{"formula": "WRu2Ge", "sg": "P4/mmm", "xc": "PET-OMat-S (machine-learned potential)", "elastic constant C44 [GPa]": 86.44, "Poisson's ratio (Hill average)": 0.336, "longitudinal speed of sound in a polycrystal [km/s]": 5.292, "transverse speed of sound in a polycrystal [km/s]": 2.629, "elastic Debye temperature [K]": 361.1}
{"formula": "CsAgC2", "sg": "No. 123", "xc": "B3LYP+SOC", "elastic constant C44 [GPa]": 1.46, "Poisson's ratio (Hill average)": 0.294}
{"formula": "NaRhTe2", "sg": "No. 160", "xc": "DFT (PBEsol)", "elastic constant C44 [GPa]": 7.85, "Poisson's ratio (Hill average)": 0.339, "longitudinal speed of sound in a polycrystal [km/s]": 3.285, "transverse speed of sound in a polycrystal [km/s]": 1.622, "elastic Debye temperature [K]": 184.9}
{"formula": "ZnIr2Se4", "sg": "No. 227", "xc": "DFT (PBEsol)", "elastic constant C44 [GPa]": 42.96, "Poisson's ratio (Hill average)": 0.321, "longitudinal speed of sound in a polycrystal [km/s]": 4.131, "transverse speed of sound in a polycrystal [km/s]": 2.120, "elastic Debye temperature [K]": 258.9}
{"formula": "V4ZnInN2", "sg": "No. 187", "xc": "SevenNet-0 (machine-learned potential)", "elastic constant C44 [GPa]": 35.52, "Poisson's ratio (Hill average)": 0.379, "longitudinal speed of sound in a polycrystal [km/s]": 4.955, "transverse speed of sound in a polycrystal [km/s]": 2.190, "elastic Debye temperature [K]": 316.8}
{"formula": "TiMo6", "sg": "R-3m", "xc": "PET-OMat-S (machine-learned potential)", "elastic constant C44 [GPa]": 106.5, "Poisson's ratio (Hill average)": 0.327, "longitudinal speed of sound in a polycrystal [km/s]": 6.101, "transverse speed of sound in a polycrystal [km/s]": 3.094, "elastic Debye temperature [K]": 411.8}
{"formula": "NbTi4Mo", "sg": "No. 156", "xc": "PET-OMat-S (machine-learned potential)", "elastic constant C44 [GPa]": 22.54, "Poisson's ratio (Hill average)": 0.442, "longitudinal speed of sound in a polycrystal [km/s]": 4.921, "transverse speed of sound in a polycrystal [km/s]": 1.582, "elastic Debye temperature [K]": 209.4}
{"formula": "hcp iridium", "sg": "No. 194", "xc": "PET-OMAD-S (machine-learned potential)", "elastic constant C44 [GPa]": 127.1, "Poisson's ratio (Hill average)": 0.288, "longitudinal speed of sound in a polycrystal [km/s]": 5.134, "transverse speed of sound in a polycrystal [km/s]": 2.802, "elastic Debye temperature [K]": 385.7, "experiment": "Ir (Fm-3m): longitudinal speed of sound = 5.38 km/s (298 K), transverse speed of sound = 3.29 km/s (polycrystal), Debye temperature = 420 K (calorimetric, fit of specific heat); Ir (fcc, Fm-3m): Poisson's ratio = 0.262 (298 K, annealed)"}
{"formula": "MgHg4S3Te2", "sg": "R3m", "xc": "MACE-MPA-0 (machine-learned potential)", "elastic constant C44 [GPa]": 11.30, "Poisson's ratio (Hill average)": 0.346, "longitudinal speed of sound in a polycrystal [km/s]": 3.037, "transverse speed of sound in a polycrystal [km/s]": 1.475, "elastic Debye temperature [K]": 157.8}
{"formula": "BaInAlGe2", "sg": "No. 156", "xc": "MACE-MPA-0 (machine-learned potential)", "elastic constant C44 [GPa]": 13.95, "Poisson's ratio (Hill average)": 0.325, "longitudinal speed of sound in a polycrystal [km/s]": 3.572, "transverse speed of sound in a polycrystal [km/s]": 1.818, "elastic Debye temperature [K]": 201.0}
{"formula": "ScPd4InGa2", "sg": "No. 123", "xc": "MACE-MPA-0 (machine-learned potential)", "elastic constant C44 [GPa]": 29.27, "Poisson's ratio (Hill average)": 0.429, "longitudinal speed of sound in a polycrystal [km/s]": 4.017, "transverse speed of sound in a polycrystal [km/s]": 1.416, "elastic Debye temperature [K]": 188.3}
{"formula": "Ge9Sn5", "sg": "No. 160", "xc": "PET-OMAD-S (machine-learned potential)", "elastic constant C44 [GPa]": 22.00, "Poisson's ratio (Hill average)": 0.291, "Vickers hardness (empirical estimate) [GPa]": 3.822, "longitudinal speed of sound in a polycrystal [km/s]": 3.949, "transverse speed of sound in a polycrystal [km/s]": 2.145, "elastic Debye temperature [K]": 237.8}
{"formula": "Nb4AlC2P", "sg": "No. 187", "xc": "PET-MAD-S 1.6 (machine-learned potential)", "elastic constant C44 [GPa]": 159.5, "Poisson's ratio (Hill average)": 0.233, "longitudinal speed of sound in a polycrystal [km/s]": 7.277, "transverse speed of sound in a polycrystal [km/s]": 4.295, "elastic Debye temperature [K]": 585.6}
{"formula": "ordered Ta2.5Nb0.5Rh", "sg": "No. 115", "xc": "PET-OMAD-S (machine-learned potential)", "elastic constant C44 [GPa]": 76.15, "Poisson's ratio (Hill average)": 0.296, "longitudinal speed of sound in a polycrystal [km/s]": 4.724, "transverse speed of sound in a polycrystal [km/s]": 2.542, "elastic Debye temperature [K]": 330.5}
{"formula": "Co4Al3Ge", "sg": "P4/mmm", "xc": "PET-OMat-S (machine-learned potential)", "elastic constant C44 [GPa]": 100.4, "Poisson's ratio (Hill average)": 0.314, "longitudinal speed of sound in a polycrystal [km/s]": 6.195, "transverse speed of sound in a polycrystal [km/s]": 3.225, "elastic Debye temperature [K]": 472.2}
{"formula": "CsRbCa2Bi2", "sg": "No. 99", "xc": "PET-MAD-S 1.6 (machine-learned potential)", "elastic constant C44 [GPa]": 7.03, "Poisson's ratio (Hill average)": 0.226, "longitudinal speed of sound in a polycrystal [km/s]": 2.564, "transverse speed of sound in a polycrystal [km/s]": 1.526, "elastic Debye temperature [K]": 142.3}
{"formula": "Nb2Rh", "sg": "No. 140", "xc": "PET-OMat-S (machine-learned potential)", "elastic constant C44 [GPa]": 34.69, "Poisson's ratio (Hill average)": 0.410, "longitudinal speed of sound in a polycrystal [km/s]": 5.140, "transverse speed of sound in a polycrystal [km/s]": 2.009, "elastic Debye temperature [K]": 261.6}
{"formula": "Sc2Zr3N4", "sg": "No. 164", "xc": "PET-OMAD-S (machine-learned potential)", "remark": "doubtful: the cell is unstable against strain in DFT", "elastic constant C44 [GPa]": 75.77, "Poisson's ratio (Hill average)": 0.271, "longitudinal speed of sound in a polycrystal [km/s]": 7.244, "transverse speed of sound in a polycrystal [km/s]": 4.061, "elastic Debye temperature [K]": 574.9}
{"formula": "SrAgNiZn", "sg": "R3m", "xc": "MACE-MPA-0 (machine-learned potential)", "elastic constant C44 [GPa]": 7.44, "Poisson's ratio (Hill average)": 0.346, "longitudinal speed of sound in a polycrystal [km/s]": 3.348, "transverse speed of sound in a polycrystal [km/s]": 1.623, "elastic Debye temperature [K]": 191.2}
{"formula": "Al5P3As2", "sg": "I-4m2", "xc": "PET-OMat-S (machine-learned potential)", "elastic constant C44 [GPa]": 55.43, "Poisson's ratio (Hill average)": 0.260, "Vickers hardness (empirical estimate) [GPa]": 6.533, "longitudinal speed of sound in a polycrystal [km/s]": 6.822, "transverse speed of sound in a polycrystal [km/s]": 3.886, "elastic Debye temperature [K]": 459.7}
{"formula": "V2Si", "sg": "No. 140", "xc": "SevenNet-l3i5 (machine-learned potential)", "elastic constant C44 [GPa]": 89.06, "Poisson's ratio (Hill average)": 0.326, "longitudinal speed of sound in a polycrystal [km/s]": 7.457, "transverse speed of sound in a polycrystal [km/s]": 3.790, "elastic Debye temperature [K]": 534.9}
{"formula": "CaMgLi", "sg": "I4mm", "xc": "PET-OMat-S (machine-learned potential)", "elastic constant C44 [GPa]": 12.60, "Poisson's ratio (Hill average)": 0.279, "longitudinal speed of sound in a polycrystal [km/s]": 4.845, "transverse speed of sound in a polycrystal [km/s]": 2.682, "elastic Debye temperature [K]": 294.9}
{"formula": "RbLiSe", "sg": "No. 129", "xc": "PET-OMAD-S (machine-learned potential)", "elastic constant C44 [GPa]": 11.75, "Poisson's ratio (Hill average)": 0.238, "longitudinal speed of sound in a polycrystal [km/s]": 3.386, "transverse speed of sound in a polycrystal [km/s]": 1.984, "elastic Debye temperature [K]": 221.7}
{"formula": "Nb3RuN4", "sg": "No. 164", "xc": "PET-MAD-S 1.6 (machine-learned potential)", "elastic constant C44 [GPa]": 219.5, "Poisson's ratio (Hill average)": 0.250, "longitudinal speed of sound in a polycrystal [km/s]": 7.608, "transverse speed of sound in a polycrystal [km/s]": 4.392, "elastic Debye temperature [K]": 661.0}